DFT results

GaBNP (P3m1, No. 156), +2.4% biaxial strain in the (0001) plane by AM05 -> volume 12 Å^3/atom
zinc blende AlP (F-43m, No. 216), at 6 GPa by optB86b-vdW -> volume 19 Å^3/atom
AlB2N2P (I-4m2, No. 119) by DFT (LDA) -> volume 9 Å^3/atom
half-Heusler TiNiSn (F-43m), at 7.5 GPa by DFT-r2SCAN -> volume 16 Å^3/atom; vs lab value: TiNiSn (F-43m) at ambient pressure: volume 17.47 Å³/atom (diffraction)
B1 LaTe by DFT-PBEsol -> volume 33 Å^3/atom; vs lab value: volume 32.91 Å³/atom (diffraction)
Ta2RhCu (I4/mmm, No. 139) by SevenNet-0 (machine-learned potential) -> volume 16 Å^3/atom
rutile MgF2 (P4_2/mnm, No. 136), at 4 GPa by PET-OMat-S (machine-learned potential) -> volume 11 Å^3/atom; vs lab value: MgF2 (P42/mnm) at ambient pressure: volume 10.87 Å³/atom (diffraction)
fcc Au by BLYP -> volume 20 Å^3/atom; vs lab value: volume 16.88 Å³/atom (293 K, diffraction)
MgCd2Te3 (P3m1) by DFT-PBEsol -> volume 34 Å^3/atom
cubic BAs, +1.2% biaxial strain in the (110) plane by DFT (LDA) -> volume 14 Å^3/atom; vs lab value: unstrained BAs (F-43m): volume 13.63 Å³/atom (diffraction)
zircon-type HfSiO4, at 6 GPa by DFT-PBE -> volume 11 Å^3/atom; vs lab value: HfSiO4 (I41/amd) at ambient pressure: volume 10.73 Å³/atom (diffraction)
Ti (Fm-3m) by MEAM (force field) -> volume 18 Å^3/atom; vs lab value: Ti (P63/mmc): volume 17.64 Å³/atom (diffraction)
MgHgS2 (P-4m2), -2% biaxial strain in the (001) plane by DFT (LDA) -> volume 23 Å^3/atom
Mg2Si (Fm-3m, No. 225), -0.8% uniaxial strain along [111] by PET-MAD-S 1.6 (machine-learned potential) -> volume 21 Å^3/atom; vs lab value: unstrained Mg2Si (Fm-3m): volume 21.22 Å³/atom (diffraction)
TiIrAl (I4mm, No. 107) by DFT-PBE -> volume 15 Å^3/atom
theta-TaN (P-6m2, No. 187), at 12 GPa by DFT-PBEsol -> volume 10 Å^3/atom; vs lab value: TaN (P-6m2) at ambient pressure: volume 10.78 Å³/atom (diffraction)
rhombohedral Sb (R-3m), at 2 GPa by PET-MAD-S 1.6 (machine-learned potential) -> volume 30 Å^3/atom; vs lab value: Sb (R-3m) at ambient pressure: volume 29.96 Å³/atom (4 K, diffraction)
graphite (C) (P63/mmc), -0.5% biaxial strain in the (0001) plane by r2SCAN+rVV10 -> volume 9 Å^3/atom; vs lab value: unstrained C (P63/mmc): volume 8.82 Å³/atom (diffraction)
NiAs-type SnCu, +2% uniaxial strain along [0001] by DFT-r2SCAN -> volume 19 Å^3/atom; vs lab value: unstrained SnCu (P63/mmc): volume 19.33 Å³/atom (diffraction)
RbO2 (I4/mmm, No. 139) by DFT-r2SCAN -> volume 19 Å^3/atom; vs lab value: volume 21.23 Å³/atom (diffraction)
rock salt NaCl by DFT-r2SCAN -> volume 22 Å^3/atom; vs lab value: volume 22.43 Å³/atom (298 K, diffraction)
AlB2-type HfB2, -1.6% uniaxial strain along [0001] by DFT-PBEsol -> volume 10 Å^3/atom; vs lab value: unstrained HfB2 (P6/mmm): volume 9.90 Å³/atom (diffraction)
CaCd2As2 (P-3m1) by DFT (LDA) -> volume 23 Å^3/atom; vs lab value: volume 23.99 Å³/atom (diffraction)
delafossite CuInO2 (R-3m, No. 166) by DFT-PBE -> volume 14 Å^3/atom; vs lab value: volume 13.60 Å³/atom (diffraction)